At the r²SCAN+rVV10 level, LiB [P63/mmc] shows a mean atomic volume of 10.8 Å^3/atom. According to DFT-r2SCAN, PaIn3 [Pm-3m, cubic] has a maximum local magnetic moment of 1.12 μ_B, a μ_0M of 0.00 T, a Fermi-level spin polarization magnitude of 0.0 % and an energetic preference for ferromagnetism over the lowest-lying alternative ordering of -30.6 meV per magnetic atom. At the Boltzmann equation in PET-MAD, on a structure that the potential relaxed and DFT didn't level, Cs2BaP2 [P63/mmc, hexagonal] (temperature: 300) shows a fractional contribution of the wave-like channel to κ_ph at T = 300 K from the BTE using a machine-learning potential (MLP) of 7 %, a relative weight of the four-phonon channel in the scattering of phonons that carry heat, from MLIP-based Boltzmann transport at 300 K of 12 % and a Λ_50 at 300 K (phonon BTE, MLIP) of 13.1 nm. According to DFT-r2SCAN, WCoP2 [P63/mmc] has a D_calc of 9.68 g/cm^3, an energy above the lowest-energy combination of other phases of -33 meV/atom, an atomization energy per atom of 5.37 eV atom⁻¹ and a total DOS at the Fermi energy of 0.47 per eV per atom. According to r²SCAN+rVV10, beta-silicon nitride has an enthalpy of formation of -1.34 eV atom⁻¹. As measured, it has a formation enthalpy of -828 kJ/mol (powder, 298.15 K, fluorine combustion calorimetry). At the DFT-r2SCAN level, Nd2Ti3O9 [Pnma, orthorhombic] shows a D_calc of 5.59 g/cm^3 and an energy above the lowest-energy combination of other phases of 44 meV/atom. At the DFT-r2SCAN level, Ti2Nb3Ga3 [I4/m, tetragonal] shows an enthalpy of formation of -0.43 eV atom⁻¹. According to r²SCAN+rVV10, PbGa2SiS6 [P1, triclinic] has a modulus of elasticity in shear of 16 GPa and a Young's modulus E of 40 GPa. According to DFT-HSE06, Li3NbS4 [P-43m, cubic] has a calculated band gap of 3.28 eV. According to r²SCAN+rVV10 with independent particles and HSE06's gap, where absorption reaches 1 per μm, NbI2Cl3 [P21, monoclinic] (gap: HSE06, wavelength: 589, thickness: 500) (remark: by direct transitions alone, 0.10 eV above the indirect gap) has a threshold energy hν for an absorption coefficient of 1 per micron of 2.46 eV. According to r²SCAN, averaged at 300 K, ordered BSe0.25S0.75 [P3m1, trigonal] has a mean hole effective mass m_h* of 0.75 m_e. According to PBEsol, for the best-conducting or the mean polarisation, SrTlPb2 [P4/mmm, tetragonal] (wavelength: 532, thickness: 10) has an energy of the lowest-lying plasmon mode for the most conducting or the mean polarization of 10.76 eV. At the r²SCAN+rVV10 level, CsAlGeS4 [I-4, tetragonal] (remark: without LO-TO splitting) shows a highest optical phonon frequency at Γ of 495 1/cm. According to DFT-r2SCAN, ThBeGa2Si [I4mm, tetragonal] has a net magnetization of 0.00 μB/atom. At the DFT-r2SCAN level, barium antimonate (BaSb2O6) [P-31m, trigonal] shows a D_calc of 5.56 g/cm^3, an energy above the lowest-energy combination of other phases of -155 meV/atom and an atomization energy per atom of 4.76 eV atom⁻¹. According to DFT-r2SCAN, Li3Tl7 [P63mc] has an enthalpy of formation of -0.11 eV atom⁻¹. According to DFT-r2SCAN, MgHBr [R-3m, rhombohedral] has a D_calc of 3.12 g/cm^3, an energy above the lowest-energy combination of other phases of 90 meV/atom and an atomization energy per atom of 2.69 eV atom⁻¹. At the DFT-r2SCAN level, triclinic silver dimolybdate shows a net magnetization of 0.00 μB/atom. According to DFT-PBEsol, HoCuAl2 [Cmcm, orthorhombic] has a D_calc of 6.72 g/cm^3 and a total DOS at the Fermi energy of 0.33 per eV per atom. According to r²SCAN, from the optical spectrum, CsAu4 [Fmmm, orthorhombic] has an ω_p,intra of 5.52 eV. At the r²SCAN+rVV10 level, KAsSe2 [Ama2, orthorhombic] shows a net magnetization of 0.00 μB/atom. At the rev-vdW-DF2 level, Sn2SeBr2 [R-3m, rhombohedral] shows a D_calc of 5.05 g/cm^3. According to DFT-r2SCAN, Y4PdIn12 [Im-3m, cubic] has a net magnetization of 0.00 μB/atom. At the DFT-r2SCAN level, CdBeF4 [I41/a, tetragonal] shows a bulk modulus B_0 of 112 GPa.